First-principles data

hcp Tc in P6₃/mmc, no. 194 was studied in PET-OMAD-S (machine-learned potential), where its B_0 equals 276 GPa. In the lab, it shows a bulk modulus of 278 GPa (hcp, polycrystal, 298 K).
Pt was studied in DFT (PBEsol), where its B_0 equals 290 GPa. Experimentally, Pt (Fm-3m) has a bulk modulus of 276 GPa (fcc).
Within DFT (PBEsol), Ti₂CN in P4/mmm, no. 123 is found to have a B_0 of 286 GPa.
Within DFT (PBEsol), Ti2NbC2N in I4mm is found to have a B_0 of 295 GPa.
hcp Y (under an applied pressure of 1 GPa) was studied in PET-OMAD-S (machine-learned potential), where its B_0 equals 38 GPa. Measurements on Y (hcp, P63/mmc) at ambient pressure find a bulk modulus of 41 GPa.
Within DFT (PBE), rock-salt CaSe in Fm-3m, no. 225 is found to have a B_0 of 48 GPa. In the lab, CaSe (Fm-3m) shows a bulk modulus of 51 GPa.
Within DFT (PBEsol), layered CoLiO₂ in R-3m, no. 166 is found to have a B_0 of 160 GPa. In the lab, CoLiO2 (R-3m) shows a bulk modulus of 149 GPa.
Within SevenNet-0 (machine-learned potential), Hf₂Nb₂C₃ in I4/mmm, no. 139 is found to have a B_0 of 228 GPa.
Within GFN1-xTB (tight binding), B2NP in P3m1 is found to have a B_0 of 218 GPa.
Within DFT (PBEsol), MgCuSn in F-43m is found to have a B_0 of 72 GPa.
Heusler AlCu₂Hf was studied in DFT (PBEsol), where its B_0 equals 147 GPa.
Ga₃NP₂ in P3m1, no. 156 was studied in PET-OMAD-S (machine-learned potential), where its B_0 equals 96 GPa.
Within PET-OMat-S (machine-learned potential), TiNbHfN₃ in I4mm, no. 107 is found to have a B_0 of 260 GPa.
Within DFT (PBEsol), VHf₂N₃ in P-3m1, no. 164 (remark: doubtful) is found to have a B_0 of 286 GPa.
Within DFT (PBEsol), Cu4ICl3 in P-43m is found to have a B_0 of 57 GPa.
MoZr₃N₄ in P-6m2, no. 187 was studied in SevenNet-0 (machine-learned potential), where its B_0 equals 240 GPa.
Within DFT (PBEsol), zinc-blende InP in F-43m (at 8 GPa) is found to have a B_0 of 102 GPa. In experiments on InP (F-43m) at ambient pressure, the bulk modulus is 71 GPa (from measured elastic constants).
Within DFT (PBEsol), MoP in P-6m2, no. 187 is found to have a B_0 of 238 GPa. When MoP (P-6m2) is measured, the bulk modulus is 213 GPa (WC-type hexagonal, powder, 300 K, high-pressure synchrotron XRD).
Within DFT (PBEsol), GaLi in Fd-3m, no. 227 is found to have a B_0 of 48 GPa.
MoHfCN in P3m1, no. 156 was studied in PET-OMAD-S (machine-learned potential), where its B_0 equals 276 GPa.
Within DFT (PBEsol), antifluorite Rb₂S is found to have a B_0 of 18 GPa.
Within SevenNet-l3i5 (machine-learned potential), Li₂NaSb in Fm-3m, no. 225 is found to have a B_0 of 29 GPa.
Within PET-OMAD-S (machine-learned potential), B2 AlNi in Pm-3m, no. 221 (under an applied pressure of 5 GPa) is found to have a B_0 of 178 GPa. As measured, AlNi (Pm-3m) at ambient pressure has a bulk modulus of 166 GPa.
HfSiC2 in P-4m2 (-1% biaxial strain in the (001) plane) was studied in DFT (PBEsol), where its B_0 equals 183 GPa.
Within DFT (PBEsol), Mo (under an applied pressure of 2.5 GPa) is found to have a B_0 of 292 GPa. Measurements on Mo (Im-3m) at ambient pressure find a bulk modulus of 261.2 GPa.
Within PET-OMAD-S (machine-learned potential), C54-TiSi₂ (under an applied pressure of 8 GPa) is found to have a B_0 of 174 GPa. Experimentally, TiSi2 (Fddd) at ambient pressure has a bulk modulus of 148.9 GPa (single crystal, Hill average of Nakamura's measured elastic constants).
Within DFT (PBEsol), Mg₄Se₃S in Pm-3m, no. 221 is found to have a B_0 of 68 GPa.
Be in P6₃/mmc, no. 194 was studied in DFT (PBEsol), where its B_0 equals 124 GPa. As measured, it has a bulk modulus of 115 GPa (polycrystal, grade I-701-H).
AlScP₂ in P3m1, no. 156 was studied in DFT (LDA), where its B_0 equals 76 GPa.
Within DFT (PBEsol), B2 VRu in Pm-3m is found to have a B_0 of 276 GPa.
GaSc₂Cu₃O₆ in C2/m, no. 12 was studied in PET-OMAD-S (machine-learned potential), where its B_0 equals 149 GPa.
Within BLYP, CaCN₂ in R-3m, no. 166 is found to have a B_0 of 69 GPa.